Computed values

## tetragonal KNaTlPO4 (space group I-4)
HSE06+BSE results
binding energy of the first direct exciton: 0.882 eV
lowest optically allowed excitonic transition energy: 4.032 eV
n at 589 nm including e–h interaction: 1.992

## AsP3 (space group R3m), Se substituting for As, 1 in 16
rVV10 results
mean density of states in a window of roughly ±0.4 eV centred on EF: 0.219 states/eV per atom

## CrSiTe3 (space group R-3)
DFT-LDA results
calculated energy gap: 0.5 eV
expt.: band gap = 0.4 eV (layered rhombohedral R-3, single crystal, 300 K, UV-visible absorption)

## InAlB4N6 (space group P3m1), Zn substituting for Al, 1 in 4
hybrid DFT (HSE06) results
calculated widest DOS gap near the Fermi level EF: 1.435 eV
calculated E_gap (HOMO-LUMO): 0.000 eV

## orthorhombic MnCoB2 (space group Pmc21), Cr_{Mn} defect, 25% Cr doping
DFT (PBEsol) results
a: 2.962 angstrom
cell parameter along the b axis: 3.970 angstrom
length of lattice vector c: 5.305 angstrom
avg. dopant–NN distance (7 neighbors): 2.144 angstrom
change in average atomic volume: -0.187 %

## cubic ScRu2Bi (space group Fm-3m)
DFT (PBEsol) results
polycrystalline Poisson's ratio ν (Hill average): 0.278
longitudinal sound speed in the polycrystalline material: 5.133 km/s
polycrystalline shear wave velocity: 2.846 km/s
θD^el: 370.1 K

## YTi2Al4 (space group I4/mmm), neutral N interstitial, 28-atom cell, from the pure elements
r2SCAN+rVV10 results
formation energy E_f: -2.1 eV

## Zr6AuSn2 (space group P31m), neutral Zr vacancy (13-fold site), 27-atom cell, from the pure elements
hybrid DFT (HSE06) results
remark: doubtful: it includes the strain energy of another functional's geometry
formation energy E_f: 3.4 eV

## monoclinic CdMgHgZnS4 (space group C2)
PET-OMAD-S (machine-learned potential) results
volume per atom: 23 A^3/atom

## triclinic Ca3Mg7In4 (space group P-1)
DFT (r2SCAN) results
a: 4.778 angstrom
cell parameter along the b axis: 8.958 angstrom
length of lattice vector c: 9.404 angstrom

## NiSb2 (space group Pa-3)
DFT (PBEsol) results
wavenumber of the lowest-lying optical phonon at the Brillouin zone centre (negative if imaginary): 67.53 cm^-1

## trigonal RuTlTeO6(11-20) surface (space group P312), film thickness 10.5 Å
DFT (PBEsol) results
remark: doubtful: the gap is so narrow that the bands may be crossed or inverted
calculated energy gap: 0.1 eV